Calculated properties

Crystal; Symmetry; System; Theory; Result; measured
ZnGa2GeN4; I-42m; -; r2SCANh; computed band-gap energy 2.89 eV; ZnGa2GeN4 (alloy, P63mc): band gap 3.02 eV
tetragonal K4TiS4; P-421c, #114; spin-restricted; PBE; "D_calc 1.99 g/cm3; crystal binding energy relative to isolated atoms 3.66 eV atom⁻¹"; -
tetragonal molybdenum ferrite; P4122, #91; -; HSE06; "computed minimum direct band gap 1.37 eV; D_calc 5.77 g/cm3"; -
cubic GaMo4S8; F-43m, #216; -; PBE; E_form -0.79 eV atom⁻¹; -
LiGaS2; I-42d; -; r2SCAN; D_calc 2.92 g/cm3; LiGaS2 (Pna21): density 2.94 g/cm³ (calculated X-ray density)
rhombohedral BaPdCl6; R-3m, #166; -; r2SCAN+rVV10; "D_calc 3.79 g/cm3; energy relative to competing phases 36 meV/atom; crystal binding energy relative to isolated atoms 3.32 eV atom⁻¹"; -
cubic IrInSb; F-43m, #216; -; r2SCAN; total magnetic moment per atom 0.00 μB per atom; -
orthorhombic CrCoB2; Pmmn, #59; -; PBE; total magnetic moment per atom 0.00 μB per atom; -